Calculations on GaAl4PSb4 [R3m, no. 160] with DFT (r2SCAN) yield a unit-cell parameter a of 4.266 Å, a c lattice constant of 52.32 Å, a calculated density of 4.202 g/cm^3 and an average nearest-neighbor distance of 2.575 Å.
With PET-MAD-S 1.6 (machine-learned potential), we obtain for Ga2TeSe4 [I4/m, no. 87] (-1% [001] uniaxial strain) a volume of 26.8 Å3/atom.
Calculations on Y2FeCoGe4 [P1, no. 1] with DFT (r2SCAN) yield a calculated density of 6.871 g/cm^3, an average nearest-neighbor distance of 2.448 Å, a unit-cell parameter a of 6.029 Å, a cell parameter along the b axis of 9.092 Å and a c lattice constant of 9.260 Å.
With DFT (r2SCAN), we obtain for Ta4Pd [I4/m, no. 87] (at a pressure of 10 GPa) a theoretical bandgap of 0.00 eV.
Calculations on Zr2Rh4FeNi [Cmmm, no. 65] with MACE-MPA-0 (machine-learned potential) yield a Hill-averaged shear modulus G_H of 77.08 GPa, a VRH-averaged elastic modulus E of 203.2 GPa, a Poisson's ratio from the Hill-averaged bulk and shear moduli of 0.318, an isotropic aggregate V_P of 5.485 km s⁻¹, a v_t (polycrystal) of 2.831 km s⁻¹ and a Debye temperature from elastic constants of 380.2 K.
Experimentally, SiO2 (quartz, P3121) has a band gap of 9.0 eV (approximate). Calculations on silica [Cc, no. 9] with DD-PBE0 yield a theoretical bandgap of 10.33 eV.
With DFT (PBEsol), we obtain for AgCu2Cl4 [P-42m, no. 111] (at a pressure of 4 GPa) a volume of 19.9 Å3/atom.
Calculations on Ti4Fe [I4/m, no. 87] with r2SCAN-L (remark: doubtful: it includes the strain energy of another functional's geometry) yield an enthalpy of formation of -0.12 eV per atom.
Calculations on Zr3S2Se2Te2 [P3m1, no. 156] (P3m1-type order, 21% pairs of dissimilar atoms) with rev-vdW-DF2 yield a volume of 26.6 Å3/atom.
With PET-OMat-S (machine-learned potential), we obtain for AgCuHgGeTe4 [Ama2, no. 40] a volume of 31.6 Å3/atom.
With DFT (PBEsol), we obtain for U2Ni2In [P4/mbm, no. 127] (biaxially strained by +2.4% in the (001) plane) a magnetization M of 0.46 μB/atom.
In the lab, unstrained Nb3Au (Pm-3n) shows a volume of 17.56 Å³/atom (diffraction). Calculations on Nb3Au [Pm-3n, no. 223] (biaxially strained by -2.4% in the (001) plane) with BEEF-vdW yield a volume of 17.5 Å3/atom.